Pb6LaO7Br (Cmcm): calculated and measured properties

Volume. Calculations give 20.83 Å³/atom with r2SCAN+rVV10. Experiment gives 21.02 Å³/atom (293 K, diffraction).